## RbZn2BO3Cl2 (space group R32), Hg substituting for B, 1 in 4
WC results
net spin moment of the cell: 1 μB
largest spin moment on one atom: 0.286 μB

## BaPdTe (space group #109)
r2SCAN meta-GGA results
calculated band gap: 0.6 eV

## Ca2TeF2 (space group #139), Ca-site La, 1 in 10
r2SCAN meta-GGA results
lattice constant a: 3.988 Å
lattice constant c: 12.50 Å
mean distance from the doped site to its 4 nearest neighbours: 2.537 Å
change in volume per atom: 1.935 %

## velikite (Cu2HgSnS4), Cu-site Ge, 1 in 8
r²SCAN+D3(BJ)-ATM results
substitution energy: 2.2 eV

## Pd3Ni2(010) (space group #15), 13.1 Å film
HSE06 hybrid DFT results
net magnetic moment: 0.6 μB/atom

## TiRuGe (space group #62)
HSE06 hybrid DFT results
density of states within about 0.4 eV of the Fermi level: 0.192 states/eV per atom

## YNi2Cu(11-20) (space group #166), 8.1 Å film
r2SCAN meta-GGA results
work function: 4.1 eV

## Pb3Sn2SeTe4 (space group #139)
HSE06 hybrid DFT results
volume: 33 Å³/atom

## TiVO4 (space group #109), O-site F (next to 1 Ti and 2 V), 1 in 24
DFT (PBEsol) results
density of states within about 0.4 eV of the Fermi level: 0.357 states/eV per atom
spin polarisation near the Fermi level: 83.40 %
net spin moment of the cell: 7 μB
largest spin moment on one atom: 1.034 μB

## YNb2Ru3 (space group P4/mmm), neutral Nb interstitial, 24-atom cell
WC results
density of states within about 0.4 eV of the Fermi level: 0.820 states/eV per atom

## Sc3AlN4(001) (space group #59), 12.3 Å film
DFT (PBEsol) results
calculated smallest direct gap: 0.613 eV

## TiSn3S6Se2 (space group #5), neutral S antisite on the Sn site (next to 4 S and 2 Se), 24-atom cell, from the pure elements
SevenNet-0 (machine-learned potential) results
formation energy: 2.1 eV

## PtCu3 (space group #221), Cu-site Li, 1 in 24
DFT-LDA results
remark: doubtful: it includes the strain energy of another functional's geometry
substitution energy: -0.6 eV

## YHf2Rh3 (space group P4/mmm)
HSE06 hybrid DFT results
calculated band gap: 0.0 eV

## PrMn2Ge2 (space group I4/mmm), (100) surface, 3.9 Å film
r2SCAN meta-GGA results
density of states within about 0.2 eV of the Fermi level: 0.798 states/eV per atom
spin polarisation near the Fermi level: 83.44 %
largest spin moment on one atom: 4.037 μB

## beta-LiSn(001), 10.7 Å film
HSE06 hybrid DFT results
calculated band gap: 0.0 eV
experiment: bulk LiSn (phase not stated): band gap 0 eV (metallic, no gap)

## TiS (space group #187), S-site I, 1 in 27
r2SCAN meta-GGA results
lattice constant a: 3.286 Å
lattice constant c: 3.226 Å
mean distance from the doped site to its 6 nearest neighbours: 2.638 Å
change in volume per atom: 1.711 %

## BaPd4Ge4(100) (space group #87), 8.6 Å film
r2SCAN meta-GGA results
work function: 4.0 eV

## Co5Pd4Ni3 (space group #8), neutral Co vacancy (next to 6 Co, 5 Ni and 1 Pd), 36-atom cell, from the pure elements
MACE-MPA-0 (machine-learned potential) results
formation energy: 1.7 eV

## Mg3V2O8 (space group #64), Mg-site Sb (site 2 of 2), 1 in 6
HSE06 hybrid DFT results
substitution energy: 6.2 eV

## MgPbBr4 (space group #10), 2D slab, 1 layer
DFT-LDA results
mean electron effective mass: 0.36 m_e

## Fe2Sb3(10-11) (space group #167), 7.8 Å film
HISS results
remark: doubtful
work function: 4.7 eV

## tetragonal SrZrO3 (space group I4/mcm)
HSE06 hybrid DFT results
density: 5.432 g/cm³
mean distance to the nearest neighbour: 2.193 Å
lattice constant a: 5.769 Å
lattice constant c: 8.334 Å
mean distance from Zr to its 6 nearest neighbours: 2.088 Å
experiment: density 5.3 g/cm³ (tetragonal perovskite, 1173 K, theoretical density), a = 5.85, c = 8.295 Å (tetragonal, high-temperature form, above 900 C)

## Nb5GaSn2(010) (space group #15), 10.6 Å film
HSE06 hybrid DFT results
calculated band gap: 0.0 eV
experiment: bulk Nb5GaSn2 (I4/mcm): band gap 0 eV (a metal, no gap)